Calculated properties

formula & space group & case & theory & remark & result & observed \\
\hline
TiSc3N3 & #8 & (201)-oriented surface & GGA-PBEsol & - & surface energy σ 1.89 J/m² & - \\
Be5Te4S & #5 & - & an optimally tuned hybrid with spin-orbit coupling & - & calculated band gap 2.87 eV & - \\
OsFePb2O6 & #107 & - & HSE06 hybrid DFT & - & calculated band gap 1.73 eV & - \\
Pt3Ge2 & P-3m1 & - & GGA-PBEsol & - & total magnetic moment per atom 0.00 Bohr magnetons per atom & - \\
NaK2TeSe2Cl & #38 & (001)-oriented surface & r2SCAN+rVV10 & may be polar & surface energy σ 0.38 J/m² & - \\
Zn3PrP3 & #194 & (0001)-oriented surface & r2SCAN meta-GGA & may be polar & surface energy σ 0.67 J/m² & - \\
RbTaN2 & Fd-3m & - & r2SCAN meta-GGA & - & total magnetic moment per atom 0.00 Bohr magnetons per atom & - \\
PdRb2TeS & #44 & - & HSE06 hybrid DFT & - & calculated Eg (direct) 2.37 eV & - \\
Sn2Na2S3 & #199 & - & r2SCAN+rVV10 & - & bulk modulus 22 GPa & - \\
PdLaAs & #194 & - & GGA-PBEsol & - & density 8.19 g/cm3; E_compound − E_competing phases -63 meV per atom; DOS at EF 0.19 per eV per atom & - \\
CsCuMgTe3 & Cmcm & - & r2SCAN meta-GGA & - & principal plasma energy ratio ħω_p,mid/ħω_p,max 0.14; solar absorptance of a flat surface 61 %; quasi-static Q_LSPR (−ε1/ε2) at 1550 nm 3.36; reflectivity R(λ = 1550 nm) 43 %; difference in %R between polarizations (λ = 1550 nm) 84 points & - \\
BeSc2Si3 & #191 & spin-orbit: if heavy & r2SCAN meta-GGA & - & electrical resistivity due to phonon scattering at 300 K in the direction of highest conductivity (r²SCAN plus any spin-orbit coupling correction) 17.96 μΩ·cm; ρ_max/ρ_min over directions (r2SCAN, SOC-corrected where applicable) 1.60; phonon-limited resistivity at 77 K from the Ziman formula (r2SCAN, including any spin-orbit correction) 1.77 μΩ·cm; (1/ρ)(dρ/dT) of the phonon-limited resistivity at 300 K in r2SCAN with any SOC correction 0.421 % per K; r2SCAN Drude scattering time τ of electrons at 300 K, including any SOC correction 27.0 fs; r2SCAN plasma energy including any spin-orbit correction 2.97 eV & - \\
Ti2Cu2Gd2Ba2O11 & #26 & - & r2SCAN+U & - & density 6.84 g/cm3; E_compound − E_competing phases -1 meV per atom & - \\
Ni6NbTa & #123 & (116)-oriented surface, no spin & r2SCAN meta-GGA & - & E_vac − EF 4.35 eV & - \\
iron orthotantalate & #14 & - & r2SCAN+U & - & total magnetic moment per atom 0.00 Bohr magnetons per atom & - \\
AlSiAs & #31 & - & r2SCAN meta-GGA & - & shear modulus G 51 GPa; Young's modulus E 127 GPa & - \\
lead niobate & #162 & (0001)-oriented surface & r2SCAN meta-GGA & - & surface energy σ 0.27 J/m² & - \\
CaSnO3 & Pnma & - & HSE06 hybrid DFT & - & calculated band gap 4.23 eV & band gap 4.6 eV (powder, diffuse reflectance) \\
CuK3O & #221 & - & r2SCAN meta-GGA & - & high-frequency dielectric constant 4.83; min ω_opt(Γ) 61 cm^-1; frequency of the highest optical mode at the Γ point (LO–TO splitting included) 288 cm^-1; average frequency of the IR-active modes 101 cm^-1 & - \\
TaHfInO6 & #102 & - & DD-r2SCANH with spin-orbit coupling & - & difference between the lowest direct and fundamental band gaps (E_dir − Eg) in DD-r2SCANH 0.00 eV & - \\
LaTlTeSe & #216 & (100)-oriented surface & r2SCAN+rVV10 & - & surface energy σ 0.41 J/m² & - \\
Al2GeTe & #122 & temperature: 300 & r2SCAN+rVV10 & - & κph ∥ c (300 K, BTE, r2SCAN) 21.48 W/(m K) & - \\
cobalt monoboride & #62 & - & r2SCAN meta-GGA & - & mean linear thermal expansion coefficient at 300 K within the full quasi-harmonic approximation (r2SCAN) 7.8 ppm/K; degree of cancellation of the positive thermal expansivity contribution by negative-γ phonon modes at T = 300 K (r2SCAN meta-GGA) 0.00 % & - \\
Sb4SeS5 & Pmn21 & - & TASK & - & calculated difference between the minimum direct gap and the fundamental gap with the TASK functional 0.14 eV & - \\